Computed values

GaBPAs [R3m] was studied in optB88-vdW (remark: without LO-TO splitting), where its highest zone-center phonon frequency equals 695 cm-1.
γ′-TiNi3 was studied in MEAM (force field) (remark: without LO-TO splitting), where its highest zone-center phonon frequency equals 340 cm-1.
Within DFT (LDA), RbSrSb [P63/mmc] (remark: without LO-TO splitting) is found to have a highest zone-center phonon frequency of 128 cm-1.
Within SevenNet-0 (machine-learned potential), LiFeN [Pmn21] (remark: without LO-TO splitting) is found to have a highest zone-center phonon frequency of 524 cm-1.
MgAg2TeSe4 [Imma] was studied in SevenNet-0 (machine-learned potential) (remark: without LO-TO splitting), where its highest zone-center phonon frequency equals 205 cm-1.
Rb2KAg3Bi2 [R-3m] was studied in MACE-MPA-0 (machine-learned potential) (remark: without LO-TO splitting), where its highest zone-center phonon frequency equals 170 cm-1.
Within DFT (LDA), CoCu3 [Cmmm] (remark: without LO-TO splitting) is found to have a highest zone-center phonon frequency of 292 cm-1.
Ba3Sr3Pb2SbGe3 [C2] was studied in SevenNet-0 (machine-learned potential) (remark: without LO-TO splitting), where its highest zone-center phonon frequency equals 122 cm-1.
Within DFT-PBEsol, Zr2N2O [I4/mmm] (remark: without LO-TO splitting) is found to have a highest zone-center phonon frequency of 757 cm-1.
MnPd3Ni4 [I4/mmm] was studied in PET-OMat-S (machine-learned potential) (remark: without LO-TO splitting), where its highest zone-center phonon frequency equals 251 cm-1.
Sc2IrZn [Fm-3m] was studied in DFT-PBEsol (remark: without LO-TO splitting), where its highest zone-center phonon frequency equals 258 cm-1.
Cu3AlTe4 [I-42m] was studied in PET-OMAD-S (machine-learned potential) (remark: without LO-TO splitting), where its highest zone-center phonon frequency equals 290 cm-1.
Within PET-OMat-S (machine-learned potential), Hf6Ga2C [P4/mmm] (remark: without LO-TO splitting) is found to have a highest zone-center phonon frequency of 607 cm-1.
Within rVV10, C20H13Br2N [P-1] (remark: without LO-TO splitting) is found to have a highest zone-center phonon frequency of 3131 cm-1.
PtPd2Al [Fmmm] was studied in MACE-MPA-0 (machine-learned potential) (remark: without LO-TO splitting), where its highest zone-center phonon frequency equals 309 cm-1.
HfPdNiAl [P-6m2] was studied in SevenNet-0 (machine-learned potential) (remark: without LO-TO splitting), where its highest zone-center phonon frequency equals 301 cm-1.
In experiments on HgSe (F-43m) at ambient pressure, the highest zone-centre phonon is 133 cm⁻¹ (90 K, Raman scattering). cinnabar-type HgSe (external pressure of 2 GPa) was studied in PET-MAD-S 1.6+D3(BJ) (machine-learned potential) (remark: without LO-TO splitting), where its highest zone-center phonon frequency equals 227 cm-1.
Within DFT-PBEsol, CaLaMn4Ge4 [P4/mmm] (remark: without LO-TO splitting) is found to have a highest zone-center phonon frequency of 291 cm-1.
H8NC3Cl [P21/c] (uniaxial [010] strain of +2.4%, laterally clamped) was studied in r²SCAN+D3(BJ)-ATM (remark: without LO-TO splitting), where its highest zone-center phonon frequency equals 3143 cm-1.
Within DFT-HSE06, C4H12I4N2 [P-1] (external pressure of 1.5 GPa) (remark: without LO-TO splitting) is found to have a highest zone-center phonon frequency of 3291 cm-1.
Co2NiGe [P4/mmm] was studied in DFT-HSE06 (remark: doubtful; without LO-TO splitting), where its highest zone-center phonon frequency equals 268 cm-1.
Ba2ZnB2O6 [R-3m] was studied in MACE-MPA-0+D3(BJ) (machine-learned potential) (remark: without LO-TO splitting), where its highest zone-center phonon frequency equals 1149 cm-1.
Within SevenNet-l3i5 (machine-learned potential), Mn3Fe7Pt2Pd2 [P4mm] (remark: not the ground state; without LO-TO splitting) is found to have a highest zone-center phonon frequency of 370 cm-1.
Hf3Si2 [P4/mbm] was studied in DFT-PBEsol (remark: without LO-TO splitting), where its highest zone-center phonon frequency equals 420 cm-1.